r²SCAN run on LaCrTeO6 (P-31c), +1.5% uniaxial strain along [11-20] finished: cell volume per atom = 13.4 Å³/atom
PBE+D3(BJ) run on Mg2ZnCl6 (C2/m), -2% biaxial strain in the (001) plane finished: cell volume per atom = 21.2 Å³/atom
r²SCAN run on V4TiSi3 (I4/mcm, #140) finished: cell volume per atom = 13.2 Å³/atom
PET-OMAD-S (machine-learned potential) run on HfMoO5 (Pmn21), at 2 GPa finished: cell volume per atom = 13.9 Å³/atom
PET-OMat-S (machine-learned potential) run on IrMnB2P2 (P1, #1) (remark: doubtful) finished: cell volume per atom = 11.3 Å³/atom
PET-OMat-S (machine-learned potential) run on ordered Mg0.25Zn0.75O (Amm2, #38), -2.4% [010] uniaxial strain finished: cell volume per atom = 12.2 Å³/atom
PET-OMat-S (machine-learned potential) run on Co2ZrV2 (I4/mmm) finished: cell volume per atom = 14.8 Å³/atom
CHGNet 0.3.0 (machine-learned potential) run on Ir2RuW (Pmm2, #25), +1% [001] uniaxial strain finished: cell volume per atom = 14.7 Å³/atom
rigid-ion Morse (force field) run on TiSnO4 (Cmmm) finished: cell volume per atom = 11.2 Å³/atom
GGA-PBEsol run on Ba2ZrTiO6 (P4/mmm), +0.8% uniaxial strain along [110] finished: cell volume per atom = 13.7 Å³/atom
PET-MAD-S 1.6 (machine-learned potential) run on NbAlPbLaO6 (F-43m, #216), under biaxial strain of -3% in the (001) plane finished: cell volume per atom = 11.6 Å³/atom
GGA-PBE run on ordered Cd0.2Zn0.8Se (I-4m2, #119), +0.8% [110] uniaxial strain finished: cell volume per atom = 24.8 Å³/atom
SevenNet-0 (machine-learned potential) run on ordered W0.5Mo0.5C (Pmm2, #25) finished: cell volume per atom = 10.5 Å³/atom
PET-MAD-S 1.6 (machine-learned potential) run on Ni2AsBi (P-6m2, #187) finished: cell volume per atom = 16.7 Å³/atom
WC run on WHfO5 (Pmma, #51), pressure: 2.5 GPa finished: cell volume per atom = 12.4 Å³/atom
GGA-PBEsol run on divanadium trioxide (R-3m, #166), pressure: 8 GPa finished: cell volume per atom = 14.8 Å³/atom [measured: V2O3 (R-3c) at ambient pressure: volume 9.91 Å³/atom (diffraction)]